Calculated properties

Q: What does HSE06 give for Y<sub>2</sub>ZrO<sub>5</sub> in Pnma?
A: The calculated E<sub>g</sub> is 4.70 eV.

Q: What does HSE06 give for La(SeO<sub>3</sub>)F in P2<sub>1</sub>/c?
A: The calculated E<sub>g</sub> is 5.39 eV.

Task: estimate the r2SCAN result for CuAuGa2O4 in P-6m2.
Answer: calculated E<sub>g</sub> 0.68 eV

Task: estimate the r2SCAN result for ordered LiSrGa<sub>0.75</sub>Al<sub>0.25</sub>N<sub>2</sub> in Pm.
Answer: calculated E<sub>g</sub> 2.72 eV

Task: estimate the HSE06 with spin-orbit coupling result for CuHg<sub>2</sub>Be<sub>2</sub>InTe<sub>6</sub> in C2.
Answer: calculated E<sub>g</sub> 1.22 eV

Task: estimate the HSE06 result for wurtzite MgTe in P63mc.
Answer: calculated E<sub>g</sub> 3.37 eV
As measured, MgTe (P63mc) has a band gap of 3.49 eV (β, wurtzite, direct).

Task: estimate the HSEsol result for Mg<sub>26</sub>GeSe<sub>27</sub> in F-43m.
Answer: calculated E<sub>g</sub> 1.93 eV

Task: estimate the r2SCAN result for Dy<sub>2</sub>Ge<sub>3</sub>O<sub>9</sub> in P-1 (remark: 4f levels left out).
Answer: calculated E<sub>g</sub> 4.06 eV

Task: estimate the HSE06 result for NaNbO<sub>3</sub> in Pnma.
Answer: calculated E<sub>g</sub> 3.44 eV
Experimentally, NaNbO3 (Pbcm) has a band gap of 3.78 eV (295 K, spectroscopic ellipsometry).

Task: estimate the G0W0 with spin-orbit coupling result for Cd<sub>2</sub>O(O<sub>2</sub>) in P2<sub>1</sub>/c.
Answer: calculated E<sub>g</sub> 1.97 eV

Q: What does HSE06 give for Rb4SrCl6 in R-3c?
A: The calculated E<sub>g</sub> is 6.40 eV.

Task: estimate the HSE06 result for ordered Mg<sub>1.5</sub>Zn<sub>7.5</sub>GeF<sub>20</sub> in P1.
Answer: calculated E<sub>g</sub> 4.83 eV

Task: estimate the r2SCAN result for Ti2Nb2N3 in Pmma.
Answer: calculated E<sub>g</sub> 0.00 eV

Q: What does r2SCAN+rVV10 give for Cs5Ca2As2 in I4/mmm?
A: The calculated E<sub>g</sub> is 0.00 eV.

Task: estimate the HSE06 result for ordered CuGa<sub>0.5</sub>Al<sub>0.5</sub>Te<sub>2</sub> in I-4.
Answer: calculated E<sub>g</sub> 1.59 eV
As measured, CuGa0.5Al0.5Te2 (alloy, I-42d) has a band gap of 1.65 eV (film, optical absorption).

Q: What does HSE06 give for K4Nb4B7AsO24 in P1?
A: The calculated E<sub>g</sub> is 4.45 eV.

Task: estimate the HSE06 result for NbVO<sub>5</sub> in Pnma.
Answer: calculated E<sub>g</sub> 3.90 eV

Q: What does r2SCAN give for ordered Sn<sub>0.75</sub>Ge<sub>0.25</sub>O<sub>2</sub> in C2/c?
A: The calculated E<sub>g</sub> is 2.17 eV.

Q: What does PBE0 give for CsTlSrPbF<sub>6</sub> in Cmcm?
A: The calculated E<sub>g</sub> is 3.44 eV.

Task: estimate the G0W0 with spin-orbit coupling result for Sr3GeSe3S in R3m.
Answer: calculated E<sub>g</sub> 2.20 eV

Task: estimate the r2SCAN result for VF<sub>2</sub> in Pnma.
Answer: calculated E<sub>g</sub> 2.10 eV

Q: What does an optimally tuned hybrid give for MgSi<sub>4</sub>C<sub>4</sub>O in R3m?
A: The calculated E<sub>g</sub> is 3.48 eV.

Task: estimate the r2SCAN+rVV10 result for ordered HgTe<sub>0.8</sub>Se<sub>0.2</sub> in R3m.
Answer: calculated E<sub>g</sub> 0.00 eV

Task: estimate the an optimally tuned hybrid with spin-orbit coupling result for Mg<sub>2</sub>As<sub>2</sub>O<sub>7</sub> in P2<sub>1</sub>/c.
Answer: calculated E<sub>g</sub> 7.10 eV

Q: What does DD-r2SCANH with spin-orbit coupling give for Cu<sub>2</sub>SiO<sub>3</sub> in P-42m?
A: The calculated E<sub>g</sub> is 5.82 eV.

Q: What does r2SCAN give for thortveitite-type In<sub>2</sub>Si<sub>2</sub>O<sub>7</sub>?
A: The calculated E<sub>g</sub> is 3.61 eV.

Task: estimate the HSE06 result for ZnSnP<sub>2</sub> in Cm.
Answer: calculated E<sub>g</sub> 1.20 eV
In the lab, ZnSnP2 (I-42d) shows a band gap of 1.66 eV.

Task: estimate the G0W0 with spin-orbit coupling result for ZnGeO<sub>3</sub> in C2/c.
Answer: calculated E<sub>g</sub> 4.70 eV

Task: estimate the r2SCAN result for Mg<sub>2</sub>Hf<sub>3</sub>N<sub>2</sub> in R-3m.
Answer: calculated E<sub>g</sub> 0.00 eV

Task: estimate the r2SCAN result for Mg9W12(OH)2S24Br16 in P3.
Answer: calculated E<sub>g</sub> 1.67 eV

Q: What does HSE06 give for Mg<sub>3</sub>Ru(SO<sub>4</sub>)<sub>4</sub> in Cmcm?
A: The calculated E<sub>g</sub> is 3.72 eV.

Task: estimate the GW (G₀W₀@r2SCAN) result for Sr<sub>15</sub>Ti<sub>16</sub>SnO<sub>48</sub> in Fmm2 (start: r²SCAN).
Answer: calculated E<sub>g</sub> 3.30 eV